Computed values

Compound & Symmetry & Case & observed & Functional & Result \\
\hline
CSi9 & I-4 & - & - & DFT-PBE & heat of formation 0.1 eV per atom \\
CoCuAl3 & I4mm & - & - & DFT (r2SCAN) & electronic DOS in a window of about ±0.2 eV centered on the Fermi energy 0.367 states/eV per atom \\
layered LiCoO2 & R-3m & under biaxial strain of -1% in the (11-20) plane & - & PET-MAD-S 1.6 (machine-learned potential) & min. optical phonon freq. at Γ (imag. as negative) 237.4 1/cm \\
MgZnGe2O6 & R3 & - & - & mBJ & hole eff. mass (directional harmonic avg.) 2.268 m_e \\
In2GaP2Sb & Imm2 & - & - & SCAN & heat of formation -0.3 eV per atom \\
Al2S3 & R-3c & - & - & PET-OMat-S (machine-learned potential) & C44 44.35 GPa \\
KDyS2 & R-3m & - & volume = 25.68 Å³/atom (294 K, diffraction) & PET-OMat-S (machine-learned potential) & mean atomic volume 26 A^3/atom \\
AuBiS2 & P-6m2 & - & - & DFT-PBE & heat of formation -0.2 eV per atom \\
MgAlPO5 & P21/c & - & - & DFT-PBEsol & mean atomic volume 12 A^3/atom \\
LuF3 & P-3m1 & at a pressure of 8 GPa & LuF3 (Pnma) at ambient pressure: electronic permittivity = 2.453 (along c, 295 K, polarized infrared reflectance), refractive index = 1.525 (at 589 nm, only one index listed) & DFT-PBEsol & min. optical phonon freq. at Γ (imag. as negative) 142.3 1/cm; average high-frequency dielectric constant 2.462; polarization-averaged long-wavelength refractive index 1.569; birefringence Δn (n_e − n_o) 0.010 \\
Ga3AlN4 & Cm & - & - & DFT-PBE & hole eff. mass (directional harmonic avg.) 0.478 m_e \\
K2AuAlI6 & P4/mmm & at 6 GPa & - & DFT-PBE & unit-cell parameter a 5.460 angstrom; unit-cell parameter c 11.05 angstrom; crystal density 5.360 g cm⁻³; average nearest-neighbour interatomic distance 2.912 angstrom; shortest Al–neighbor distance in the first coordination shell 2.626 angstrom; d_max from Al to its first coordination shell 2.730 angstrom \\